At the GGA-PBE level, ordered In₀.₇₅Ga₀.₂₅P (space group P4̄3m) shows a cell volume per atom of 25 A^3/atom.

According to GGA-PBEsol, FeNiB2 (space group I-4m2) has a cell volume per atom of 8 A^3/atom.

At the GGA-PBE level, ScIn₃O₆ (scandium indium oxide) (space group P3̄m1) (+1.6% uniaxial strain along [11-20]) shows a cell volume per atom of 14 A^3/atom.

According to r²SCAN, ilmenite-type MnSnO3 (space group R-3) has a cell volume per atom of 12 A^3/atom. Experimentally, MnSnO3 (R-3) has a volume of 12.02 Å³/atom (diffraction).